Tl₂PdF₃I (Amm2)
functional: r²SCAN
volume: 22.7 Å³/atom

Pb4Mg2Se5Te (P-3m1)
functional: PET-OMat-S (machine-learned potential)
remark: without LO-TO splitting
top optical phonon: 247 cm-1

V₄Co₅Sb₅ (I4̄)
functional: r²SCAN
volume: 16.7 Å³/atom

Ba6Zn2CdIn3 (Immm)
functional: r²SCAN
energy of formation: -0.38 eV/atom

O'3-NaNiO₂ (C2/m), +1.5% biaxial strain in the (001) plane
functional: HSE03
net moment: 0.25 μB/atom

Cu₂ZnGeS₄ (Fmm2)
functional: GGA-PBEsol
volume: 18.2 Å³/atom

Fe₅CoNi (Cm), -4.5% biaxial strain in the (100) plane
functional: DFT-LDA
computed band gap: 0.00 eV

Ba₅Ga₆ (P6̄m2)
functional: WC
computed band gap: 0.00 eV

Au₅NiP (P4/mmm)
functional: GGA-PBEsol
density of states within about 0.2 eV of the Fermi level: 0.603 states/eV per atom
shear modulus (Hill average): 28.57 GPa
Young's modulus (Hill average): 80.53 GPa
elastic constant C11: 186.7 GPa
elastic constant C12: 130.0 GPa
elastic constant C13: 135.0 GPa

B2 NiMn (Pm3̄m), +1% biaxial strain in the (001) plane
functional: MACE-MPA-0 (machine-learned potential)
volume: 12.7 Å³/atom
experimental value: unstrained NiMn (Pm-3m): volume = 13.23 Å³/atom (diffraction)

ordered TiTaSe₃.₅Te₀.₅ (Pm), -2% biaxial strain in the (001) plane
functional: DFT-LDA
computed band gap: 0.00 eV

La₂HfRh₄Si₃ (P4̄m2)
functional: r²SCAN
energy of formation: -1.07 eV/atom